With HSE06, we obtain for NaLiPd₃O₄ (Imm2, #44) a heat of formation of -0.96 eV atom⁻¹.
Calculations on YSc₄AlN₆ (P-3m1, #164) with PET-OMAD-S (machine-learned potential) yield a heat of formation of -1.87 eV atom⁻¹.
Calculations on MgZn₄Se₅ (I-4m2, #119) with PET-MAD-S 1.6 (machine-learned potential) (remark: without LO-TO splitting) yield a highest phonon wavenumber at q = 0 (without LO–TO splitting) of 338 1/cm.
With PBEsol, we obtain for LaLu₄AgS₈ (R3m, #160) a calculated Eg of 1.75 eV.
Calculations on MgPbSeS (P1, #1) with r²SCAN+rVV10 yield a calculated Eg of 1.99 eV.
Calculations on TaNiGa (I4mm, #107) with PBEsol yield a calculated Eg of 0.00 eV.
With r²SCAN, we obtain for RuRhSn₄ (I422, #97) an atomic volume of 19.6 Å3/atom.
With LDA, we obtain for MgZrAuZn (F-43m, #216) a lowest Γ-point phonon frequency excluding acoustic modes (imaginary reported as negative) of 115.8 1/cm.
Calculations on MgIn₂SiO₆ (R-3, #148) with HSE06+BSE yield an index of refraction at 589 nm (excitons included) of 2.070.
Calculations on Ba₂SrMgS₄ (P2/m, #10) with evGW@r²SCAN yield a calculated Eg of 3.81 eV.
With PBEsol, we obtain for moncheite (platinum ditelluride) an atomic volume of 24.2 Å3/atom. Experimentally, it has a volume of 24.43 Å³/atom (diffraction).
With PET-MAD-S 1.6 (machine-learned potential), we obtain for MgPd₅ (Cmmm, #65) (+1.2% biaxial strain in the (001) plane) an atomic volume of 15.1 Å3/atom.
Calculations on LaTiPt₂Zn (I-4m2, #119) (+2.25% biaxial strain in the (100) plane) with PBEsol yield a lowest Γ-point phonon frequency excluding acoustic modes (imaginary reported as negative) of 76.20 1/cm.
Calculations on Ta₃ZrW₂C₃ (P3m1, #156) with optB86b-vdW yield a heat of formation of -0.44 eV atom⁻¹.
Calculations on FrYSe₂ (R-3m, #166) (+1.6% uniaxial strain along [11-20], other dimensions held) with HSE06 yield a lowest Γ-point phonon frequency excluding acoustic modes (imaginary reported as negative) of 44.66 1/cm.
Calculations on Co₂NiSi₃P₆ (C2, #5) with BEEF-vdW yield a density of electronic states g(E) within roughly 0.4 eV on either side of the Fermi level of 0.519 states/eV per atom.
With PET-OMat-S (machine-learned potential), we obtain for CaZnAuAl (Cmc2₁, #36) a lowest Γ-point phonon frequency excluding acoustic modes (imaginary reported as negative) of 64.46 1/cm.
Calculations on Al₂B₃P₄As (R3m, #160) with TASK yield an electron band mass of 0.38 m_e.
With PET-OMat-S+D3(BJ) (machine-learned potential), we obtain for beryllia (P6₃/m, #176) (at 3 GPa) an atomic volume of 8.0 Å3/atom. When BeO (P63mc) at ambient pressure is measured, the volume is 6.90 Å³/atom (diffraction).
With mBEEF, we obtain for MgYScPt2 (I-4m2) a density of electronic states g(E) within roughly 0.2 eV on either side of the Fermi level of 0.679 states/eV per atom.
Calculations on LaRh₂Si₂N (I4/mmm, #139) (+3% biaxial strain in the (100) plane) with PBEsol yield a density of electronic states g(E) within roughly 0.2 eV on either side of the Fermi level of 0.433 states/eV per atom, an elastic strain energy of 23.12 meV atom⁻¹ and an average in-plane normal stress (+ tensile, − compressive) of 7.557 GPa.
Calculations on Mg₄HgSTe₄ (R3m, #160) with HSE06 yield a length of lattice vector a of 4.477 Å, a unit-cell parameter c of 54.81 Å, a theoretical density of 4.400 g cm⁻³ and an average nearest-neighbor distance of 2.697 Å.
Calculations on In₆GaAs₇ (R3m, #160) with PBEsol yield a shear modulus (VRH average) of 27.39 GPa, a VRH Young's modulus of 70.80 GPa, a C11 of 98.02 GPa, a C12 of 38.61 GPa, a C13 of 32.72 GPa and a C33 of 107.2 GPa.
With LDA, we obtain for PtAg₃ (Pm-3m, #221) (at 8 GPa) an atomic volume of 15.0 Å3/atom.
With HSE06, we obtain for SnSi3O8 (P-4) a calculated Eg of 5.87 eV.
Calculations on GeSi3 (Cmcm) (-0.75% biaxial strain in the (001) plane) with HSE06 yield a calculated lowest direct bandgap of 1.158 eV.
Calculations on Li2AlIrO4 (P2/m) (-2% biaxial strain in the (100) plane) with vdW-DF-cx yield a calculated Eg of 1.23 eV.
Calculations on Ga₄AlPSb₄ (R3m, #160) with WC yield an atomic volume of 27.4 Å3/atom.
With r²SCAN, we obtain for V₆B₃C (Amm2, #38) a lowest Γ-point phonon frequency excluding acoustic modes (imaginary reported as negative) of 242.4 1/cm.
Calculations on Al₂Si (P4/nmm, #129) with PBEsol (remark: without LO-TO splitting) yield a highest phonon wavenumber at q = 0 (without LO–TO splitting) of 363 1/cm.
Calculations on SnHg₄Se₅ (I-4, #82) with AM05 yield a calculated Eg of 0.62 eV.
Calculations on Fe₇Pd (R-3m, #166) with PBEsol yield a polycrystalline shear wave velocity of 3.045 km s⁻¹ and a ΘD (elastic) of 445.4 K.